Calculated properties

Q: What does DFT (LDA) give for a two-dimensional crystal of CdCl2-type cadmium(II) bromide (2-layer slab)?
A: The calculated minimum direct energy gap is 2.829 eV.
When bulk CdBr2 (R-3m) is measured, the band gap is 4.5 eV.

Q: What does r2SCAN+D3(BJ)-ATM give for ordered Sc$_{0.8}$In$_{0.2}$N (I4/mmm)?
A: The calculated minimum direct energy gap is 0.599 eV.

Q: What does HSE06@PBE give for alpha-quartz silicon dioxide (P3$_{2}$21)?
A: The calculated minimum direct energy gap is 7.875 eV.
Measurements on SiO2 (P42/mnm) find an optical gap of 8.75 eV (single crystal, 290 K, optical absorption threshold).

Q: What does DFT (LDA) give for the (110) face of CsTlClI (P4mm) (13.7-Å-thick slab)?
A: The calculated minimum direct energy gap is 2.760 eV.

Q: What does PBE+D3(BJ) give for ScCl$_{3}$ (scandium(III) chloride) (R-3)?
A: The calculated minimum direct energy gap is 3.812 eV.

Q: What does optB88-vdW give for a two-dimensional crystal of γ-indium monoselenide (2-layer slab)?
A: The calculated minimum direct energy gap is 1.079 eV.
In experiments on bulk InSe (rhombohedral, R3m), the smallest direct gap is 1.35 eV.

Task: estimate the HSE06@PBE result for rock-salt lithium chloride.
Answer: calculated minimum direct energy gap 7.686 eV
In experiments on it, the band gap is 9.4 eV.

Task: estimate the HSE06@PBE result for the (001) surface of beta-GaAlO3 (C2/m) (5.6 Å film).
Answer: calculated minimum direct energy gap 3.544 eV
Experiment gives GaAlO3 (alloy, R-3c) a band gap of 6.45 eV (film, XPS energy-loss onset).

Task: estimate the DFT (LDA) result for Rb$_{2}$CaHfSe$_{4}$ (C2/m).
Answer: calculated minimum direct energy gap 0.932 eV

Q: What does DFT-PBE give for Pb5S4Se (C2/m)?
A: The calculated minimum direct energy gap is 0.483 eV.

Task: estimate the DFT-PBE result for the (001) surface of clinopyroxene MgGeO3 (C2/c) (5.1 Å film).
Answer: calculated minimum direct energy gap 2.765 eV
Experimentally, bulk MgGeO3 (Pbca) has an optical gap of 5.68 eV (polycrystal, 295 K, diffuse reflectance).

Q: What does HSE06@PBE give for the (110) face of ordered Sn$_{0.5}$Ge$_{0.5}$O$_{2}$ (I4$_{1}$md) (9.4-Å-thick slab)?
A: The calculated minimum direct energy gap is 3.059 eV.